DFT results

PtS in P42/mmc, +1.5% shear strain between [110] and [001]; GFN1-xTB (tight binding) (remark: doubtful: it relaxed to a cell whose proportions differ from the given one's by over 8%; without LO-TO splitting); top optical phonon: 370 cm-1
Rb6OTe2 in Fm-3m; WC; calculated band gap: 1.37 eV
AuGeBi in P3m1; HSE03+SOC; calculated band gap: 0.00 eV
ScTiCu4In2 in P4/mmm; AM05; density of states within about 0.2 eV of the Fermi level: 0.312 states/eV per atom
PbBrI in R-3m, -2% isotropic strain within the (0001) plane; rVV10; energy relative to the unstrained cell: 2.647 meV/atom; mean in-plane stress, positive in tension: -0.556 GPa
In3PSb2 in P3m1; PBEsol (remark: without LO-TO splitting); top optical phonon: 305 cm-1
Sc2AuAl3 in R-3m; PBEsol (remark: without LO-TO splitting); top optical phonon: 452 cm-1
RhIn2 in Cmc21, +3% uniaxial strain along [001]; MACE-MPA-0 (machine-learned potential); volume: 23.0 Å³/atom
TlLiZn3O4 in Cm; PBEsol; mean electron mass: 0.59 m_e
KLu2FeSe6 in R-3; PBEsol; lowest optical phonon at the zone centre (negative if imaginary): 14.69 cm⁻¹
AuCu3Li4 in P4/mmm; PBEsol; energy of formation: -0.12 eV/atom
TiVNb2N2 in Imm2; r2SCAN; energy of formation: -1.02 eV/atom
RbNa2BN2 in I4/mmm; MS1; volume: 16.0 Å³/atom
CaF2 in Fm-3m, uniaxial [110] strain of +1.5%, laterally clamped; CAM-B3LYP; calculated smallest direct gap: 12.76 eV; vs lab value: unstrained CaF2 (Fm-3m): smallest direct gap = 12.1 eV (far-UV reflectance)
Ba2BN2I in R-3m; PBEsol; elastic constant C33: 57.30 GPa; elastic constant C44: 5.84 GPa; Poisson's ratio (Hill average): 0.382; longitudinal speed of sound in a polycrystal: 3.426 km/s; transverse speed of sound in a polycrystal: 1.497 km/s; elastic Debye temperature: 169.4 K
Na4Au2PSb in Amm2; PBEsol+D3(BJ)-ATM+SOC; volume: 21.7 Å³/atom
InS in Pnnm, -2.4% biaxial strain in the (100) plane; PBEsol on HSE06 bands + spin-orbit coupling; electron mobility at 300 K (mean over directions): 79.14 cm²/(V s); electron mobility at 300 K (in the strained plane, on average): 103.2 cm²/(V s); electron mobility at 300 K (normal to the strained plane): 30.92 cm²/(V s); hole mobility at 300 K (mean over directions): 43.61 cm²/(V s); hole mobility at 300 K (in the strained plane, on average): 31.68 cm²/(V s); hole mobility at 300 K (normal to the strained plane): 67.45 cm²/(V s); vs lab value: unstrained InS (orthorhombic, Pnnm): electron mobility = 50 cm²/(V s)
LaNi2PC in Cmcm; r2SCAN; lattice constant a: 3.827 Å; lattice constant b: 10.82 Å; lattice constant c: 6.825 Å; density: 7.032 g/cm³; mean distance to the nearest neighbour: 2.110 Å
RbNaNb2O6 in Pm; r2SCAN; lowest optical phonon at the zone centre (negative if imaginary): -43.93 cm⁻¹; long-wavelength refractive index (mean over directions): 2.198
NbMoSeTe3 in P3m1; HSE06; density of states within about 0.2 eV of the Fermi level: 0.136 states/eV per atom; spin polarisation near the Fermi level: -60.60 %; largest spin moment on one atom: 0.602 μB
Al2GaP3Ge3S3 in P31m; HISS (remark: doubtful: it includes the strain energy of another functional's geometry); energy of mixing from AlPGeS and GaPGeS in the P3m1 structure: -2.579 meV/atom
Ga4AlSb4As in I-4m2; HSE06 (remark: without LO-TO splitting); top optical phonon: 346 cm-1
V2Co in I4/mcm, on the lattice of Ta2Co; r2SCAN; lowest optical phonon at the zone centre (negative if imaginary): 41.73 cm⁻¹
BaSrAuP in F-43m; HSE06; bulk modulus: 43 GPa
ordered K0.2Na0.8I in R-3m; r2SCAN; volume: 35.7 Å³/atom
SrTiPt in P4/nmm, constrained to the SrHfPt lattice; HSE06; calculated band gap: 0.00 eV
TaInS2 in P-6m2, +1.2% strain applied along the [0001] axis; r2SCAN; phonon-limited resistivity at 300 K: 42.7 μΩ cm
K3InI4 in I4/mmm, +3% strain applied along the [100] axis; SevenNet-0 (machine-learned potential); volume: 47.6 Å³/atom
Ni3Zn3Ge in R-3m; HISS (remark: doubtful); density of states within about 0.2 eV of the Fermi level: 0.290 states/eV per atom
Na4BaAs2 in R-3m; SG4 (remark: without LO-TO splitting); top optical phonon: 214 cm-1
BaSr2Mg in P4mm; PBEsol; energy of formation: -0.03 eV/atom
ordered Cd0.5Hg0.5S in C2, -1.2% isotropic strain within the (010) plane; r2SCAN (remark: doubtful); mean electronic relative permittivity: 7.847; long-wavelength refractive index (mean over directions): 2.801